{"formula": "barium antimonate (BaSb₂O₆)", "sg": "C2/m, no. 12", "measured": "BaSb2O6 (P-31m): volume 15.59 Å³/atom (294 K, diffraction)", "xc": "r²SCAN", "volume per atom [Å³ per atom]": 16}